Calculated properties

At the DFT-PBEsol level, Mg5SeS2Te2 [Imm2] shows a total (electronic + ionic) dielectric constant of 7.7.
At the DFT (LDA) level, Ge (germanium) [No. 136] (remark: without LO-TO splitting) shows a maximum zone-center phonon frequency (no LO-TO splitting) of 294 1/cm. Measurements on Ge (Fd-3m) find a highest zone-centre phonon of 300 cm⁻¹ (at room temperature, by Raman spectroscopy, on intrinsic Ge).
According to r2SCAN+D3(BJ), PtZrSe₂Te₂ [No. 156] has a mean density of states in a window of roughly ±0.2 eV centred on EF of 0.171 states/eV per atom.
According to DFT-PBEsol, Cs3AuSeS [R3c] has a directionally averaged hole effective mass (harmonic mean) of 1.794 mₑ, a modulus of rigidity (Hill average) of 5.37 GPa, a VRH Young's modulus of 14.53 GPa, a stiffness matrix element C11 of 23.40 GPa and a stiffness matrix element C12 of 13.11 GPa.
At the DFT (LDA) level, gamma-gallium(II) selenide [No. 160] (under uniaxial strain of -1% in the [11̄00] direction) shows a strain energy Es of 0.730 meV atom⁻¹ and a uniaxial stress (+ tensile, − compressive) of -0.927 GPa.
According to PBEsol on HSE06 bands + spin-orbit coupling, CsZnP [P63/mmc] has a μn (directional avg., T = 300 K) of 117.7 cm²/(V s), a basal-plane component of the electron mobility tensor at 300 K of 134.2 cm²/(V s), an electron mobility along the c axis at 300 K of 84.68 cm²/(V s), a 300 K hole mobility μp, avg. over crystal directions of 42.64 cm²/(V s), an in-plane (ab) hole mobility at 300 K of 62.05 cm²/(V s) and a mobility of holes in the c direction at 300 K of 3.824 cm²/(V s).
At the PET-OMat-S+D3(BJ) (machine-learned potential) level, InSbS₃ [No. 36] (under uniaxial strain of +1.2% in the [010] direction) shows a strain energy Es of 0.390 meV atom⁻¹ and a uniaxial stress (+ tensile, − compressive) of 0.428 GPa.
At the hybrid DFT (HSE06) level, TlLiK₂Cl₆ [No. 225] shows a computed minimum direct energy gap of 2.946 eV.